The (110) surface of KNaH2 in P4/mmm (10.3 Å film) was studied in DFT-HSE06, where its ionization potential equals 4.39 eV.

A 2D sheet of 4H-gallium(II) selenide (3 layers) was studied in HSE06@PBE, where its ionization potential equals 5.68 eV. In the lab, GaSe (P-6m2) shows an ionisation energy of 5.4 eV (ultraviolet photoemission in ultrahigh vacuum).

the GeSi3(11-20) surface in R3m (3.9 Å film, hydrogen-capped) was studied in DFT-PBE, where its ionization potential equals 5.04 eV.

The (10-10) surface plane of potassium fluorotitanate (K2TiF6) in P-3m1 (14.8 Å film) was studied in DFT-r2SCAN, where its ionization potential equals 7.83 eV.

Within revTPSS, a 2D sheet of germanium monoselenide (GeSe) is found to have an ionization potential of 4.32 eV.

Within DFT-PBE, the In3NAs2(100) surface in Imm2 (6.0 Å film) is found to have an ionization potential of 4.96 eV.

A sheet of ZrSn2Se6 in C2/m (2 layers) was studied in DFT (LDA), where its ionization potential equals 5.91 eV.

the Ga2AlAs2Sb(010) surface in Cm (4.2 Å film) was studied in PBEsol+D3, where its ionization potential equals 5.14 eV.